monoclinic CaTiF5 in P2_1/c
functional: r2SCAN+U
V/N: 15 Å3/atom
measured: CaTiF5 (C2/c): volume = 14.94 Å³/atom (293 K, diffraction)